{"compound": "Cu3AlS4", "space_group": "I-42m", "system": "+2.25% uniaxial strain along [001]", "method": "DFT (r2SCAN)", "remark": "without LO-TO splitting", "ω_max(Γ) [cm^-1]": 428}
{"compound": "Zr2Se", "space_group": "P63/mmc", "system": "+1% biaxial strain in the (11-20) plane", "method": "hybrid DFT (HSE06)", "remark": "without LO-TO splitting", "ω_max(Γ) [cm^-1]": 243}
{"compound": "tetragonal silver indium diselenide", "system": "under uniaxial strain of -4.5% in the [110] direction", "method": "PET-OMAD-S (machine-learned potential)", "remark": "without LO-TO splitting", "ω_max(Γ) [cm^-1]": 206, "lab value": "unstrained AgInSe2 (I-42d): highest zone-centre phonon = 219 cm⁻¹ (single crystal, polarised far-infrared reflectivity at room temperature)"}
{"compound": "ScCu₄Ga", "space_group": "F4̄3m", "method": "HSE12s", "remark": "without LO-TO splitting", "ω_max(Γ) [cm^-1]": 319}
{"compound": "L12 Pd₃Sn", "system": "(001) in-plane biaxial strain of +3.6%", "method": "DFT (r2SCAN)", "remark": "without LO-TO splitting", "ω_max(Γ) [cm^-1]": 193}
{"compound": "ordered BaMg₀.₅Cd₁.₅Ge₂", "space_group": "C222", "method": "DFT (PBEsol)", "remark": "without LO-TO splitting", "ω_max(Γ) [cm^-1]": 238}
{"compound": "Mg2YSi2", "space_group": "P4/mmm", "system": "+1.6% biaxial strain in the (001) plane", "method": "HSEsol", "remark": "without LO-TO splitting", "ω_max(Γ) [cm^-1]": 489}
{"compound": "LaRh₂Si₂P", "space_group": "I4/mmm", "method": "MACE-MPA-0 (machine-learned potential)", "remark": "without LO-TO splitting", "ω_max(Γ) [cm^-1]": 388}
{"compound": "EuMnSbF", "space_group": "Pmmn", "system": "at 3 gigapascals", "method": "DFT (r2SCAN)", "remark": "without LO-TO splitting", "ω_max(Γ) [cm^-1]": 274}
{"compound": "ordered Ba₀.₂₅Ca₀.₇₅S", "space_group": "Cmmm", "method": "DFT (PBEsol)", "remark": "without LO-TO splitting", "ω_max(Γ) [cm^-1]": 272}
{"compound": "CaIr2SiGe", "space_group": "I4mm", "system": "+1% biaxial strain in the (100) plane", "method": "hybrid DFT (HSE06)", "remark": "without LO-TO splitting", "ω_max(Γ) [cm^-1]": 399}
{"compound": "GeSbTe₃", "space_group": "P2₁/m", "method": "r2SCAN+rVV10", "remark": "without LO-TO splitting", "ω_max(Γ) [cm^-1]": 190}